Simulation summary

According to DFT-PBEsol, VFe3N (space group P4/mmm) (remark: doubtful) has a lattice parameter along the a axis of 3.662 Å, a lattice constant c of 3.832 Å, a mass density of 7.512 g cm⁻³, an average nearest-neighbor distance of 2.000 Å, a shortest V nearest-neighbour distance of 1.916 Å and a maximum first-shell V–neighbour separation r_max of 1.916 Å.

According to SevenNet-0 (machine-learned potential), LaH2F (space group P6/mmm) (+0.8% uniaxial strain along [11-20]) has a lowest zone-centre optic mode frequency (negative when imaginary) of 53.34 cm⁻¹.

According to PBEsol+D3(BJ), MgO (uniaxial strain ε = -1.5% along [111]) has an electron band mass of 0.35 mₑ.

At the DFT-r2SCAN level, trigonal PdPtSe2 (space group P-3m1, #164) shows a mean density of states in a window of roughly ±0.2 eV centred on EF of 0.435 states/eV per atom.

As measured, PdS2 (Pbca) has a volume of 18.99 Å³/atom (diffraction). According to r2SCAN+rVV10, pyrite-type PdS2 has a mean atomic volume of 17 Å³/atom.

According to LAK, hexagonal C5TaW4 (space group P-6m2, #187) has a mean density of states in a window of roughly ±0.2 eV centred on EF of 0.237 states/eV per atom.

According to optB88-vdW, 2H-Se2W (ε_biax = +2% in the (0001) plane, all other strains zero) has a lowest zone-centre optic mode frequency (negative when imaginary) of 21.58 cm⁻¹.

According to DFT-PBEsol, tetragonal N2PbTi (space group P4/nmm, #129) (biaxial ε∥ = -1.2%, (100) plane) has a strain-induced change in total energy of 2.286 meV atom⁻¹ and an average of the two in-plane principal stresses (tension taken as positive) of -2.234 GPa.

At the DFT-PBE level, rhombohedral Co7Ga4Lu4Ni3 (space group R-3m, #166) shows a ΔHf of -0.4 eV/atom.

According to DFT-r2SCAN, B2 RuAl (space group Pm-3m) (remark: without LO-TO splitting) has a highest Γ-point phonon frequency of 323 cm⁻¹.

According to PET-OMAD-S (machine-learned potential), monoclinic ordered PtGe0.25Si0.75 (space group Pm, #6) has a ΔHf of -0.7 eV/atom.

According to MACE-MPA-0 (machine-learned potential), tetragonal CGeS4 (space group I-4, #82) has a B0 of 31 GPa.

At the GW (G0W0@PBEsol) level, trigonal GaIn2N3 (space group P-3m1, #164) (biaxial ε∥ = +2.25%, (10-10) plane) shows a computed VBM–CBM gap of 1.0 eV.

At the rev-vdW-DF2 level, tetragonal Bi2CoNiO6 (space group P4mm, #99) (uniaxial strain ε = +2% along [001]) shows a mean atomic volume of 12 Å³/atom.

According to DFT-r2SCAN, Pt (space group Im-3m) (remark: doubtful) has an energy relative to fcc of 103.5 meV atom⁻¹.

At the DFT-PBE level, trigonal Fe2GaInO6 (space group P-3m1, #164) (biaxial ε∥ = +0.75%, (10-10) plane) (remark: doubtful) shows a mean density of states in a window of roughly ±0.2 eV centred on EF of 0.593 states/eV per atom and a spin polarization near the Fermi level of 23.51 %.

According to PET-OMAD-S (machine-learned potential), monoclinic CdSb4SnTl2 (space group Cm, #8) has a mean atomic volume of 35 Å³/atom.

According to DFT-PBEsol, trigonal Al2LaLuO6 (space group P-3m1, #164) has a directional harmonic mean hole mass ⟨1/mh*⟩⁻¹ of 1.927 mₑ.

Measurements on CdS (hexagonal, P63mc) find a band gap of 2.53 eV. According to PBE+D3, rock-salt CdS has a computed VBM–CBM gap of 0.2 eV.

In the lab, unstrained N4Si3 (P31c) shows a volume of 10.49 Å³/atom (diffraction). At the SevenNet-0 (machine-learned potential) level, alpha-N4Si3 (biaxial ε∥ = -1%, (10-10) plane) shows a mean atomic volume of 11 Å³/atom.

Measurements on unstrained ZnSe (P63mc) find a volume of 22.39 Å³/atom (diffraction). At the DFT-PBE level, wurtzite ZnSe (space group P63mc) (-2.4% biaxial strain in the (10-10) plane) shows a mean atomic volume of 23 Å³/atom.

At the CHGNet 0.3.0 (machine-learned potential) level, VMoN2 (space group P-3m1) (+3% biaxial strain in the (0001) plane, other dimensions held) (remark: without LO-TO splitting) shows a highest Γ-point phonon frequency of 382 cm⁻¹.

According to DFT-r2SCAN, B2NAs (space group R3m) (remark: doubtful: it includes the strain energy of another functional's geometry) has a ΔHf of 0.1 eV/atom.

According to DFT-PBEsol, tetragonal BaO6PbTi2 (space group P4/mmm, #123) has a ΔHf of -2.8 eV/atom.

At the SevenNet-0+D3(BJ) (machine-learned potential) level, WMoS4 (space group P-6m2) (at 1.5 GPa) (remark: without LO-TO splitting) shows a highest Γ-point phonon frequency of 435 cm⁻¹.

According to DFT-r2SCAN, tetragonal LaNaO6Ti2 (space group P4/mmm, #123) has a mass density of 5.019 g cm⁻³, an average nearest-neighbor distance of 2.084 Å, a lattice parameter along the a axis of 3.866 Å, a lattice constant c of 7.827 Å and an average nearest-neighbor distance at the 6-coordinate Ti site of 1.948 Å.

According to PET-OMAD-S (machine-learned potential), rhombohedral AlInN10Sc8 (space group R-3m, #166) has a lowest zone-centre optic mode frequency (negative when imaginary) of 59.71 cm⁻¹.

According to DFT-PBEsol, CsSrBr3 (space group Pm-3m) (on the lattice of CsCaBr3) has a relative permittivity εr (electronic contribution, averaged over directions) of 3.151, a static refractive index n(0) averaged over directions of 1.775 and a birefringence (ne − no) of 0.000.

According to DFT-PBEsol, trigonal CHfN2W2 (space group P3m1, #156) (pressurized to 2 GPa) has a mean density of states in a window of roughly ±0.4 eV centred on EF of 0.449 states/eV per atom.

According to AM05, hexagonal C2MgSc2 (space group P-6m2, #187) (ε_biax = +1% in the (0001) plane, all other strains zero) (remark: without LO-TO splitting) has a highest Γ-point phonon frequency of 583 cm⁻¹.

At the PBE+U level, tetragonal Ba2Ge2O8V (space group P4bm, #100) shows a maximum local spin moment of 1.040 Bohr magnetons.

At the DFT-PBE level, orthorhombic N2TaW (space group Imm2, #44) (biaxial ε∥ = +1.5%, (001) plane) shows a lattice parameter along the a axis of 2.968 Å, a b lattice parameter of 5.863 Å, a lattice constant c of 4.997 Å, a mass density of 15.00 g cm⁻³, an average nearest-neighbor distance of 2.214 Å and a shortest Ta nearest-neighbour distance of 2.232 Å.